crystal & space group & case & theory & remark & result & measured \\
\hline
Ga3AsSb2 & I-4m2 & +4.5% biaxial strain in the (001) plane, other dimensions held & LDA & - & E_strain 39.62 meV atom⁻¹; average in-plane stress (tensile positive) 5.075 GPa & - \\
FeB-type YPt & Pnma & -2.4% uniaxial strain along [001] & PET-MAD-S 1.6 (machine-learned potential) & - & E_strain 3.230 meV atom⁻¹; uniaxial tensile stress (negative in compression) -2.016 GPa & - \\
cubic ZrN & - & - & MACE-MPA-0 (machine-learned potential) & - & polycrystalline shear modulus in the Voigt-Reuss-Hill approximation 127.1 GPa; VRH-averaged elastic modulus E 326.0 GPa; C11 482.7 GPa; C12 133.6 GPa; C44 102.5 GPa & shear modulus = 153 GPa (rock salt, average shear modulus), Young's modulus = 510 GPa (fcc), C11 = 471 GPa (rock salt), C12 = 88 GPa (295 K, neutron scattering), C44 = 138 GPa (rock salt) \\
cubic ordered Al0.25In0.75N & P-43m, no. 215 & - & GGA-PBEsol & doubtful & orientationally averaged effective hole mass (harmonic average) 0.895 mₑ & - \\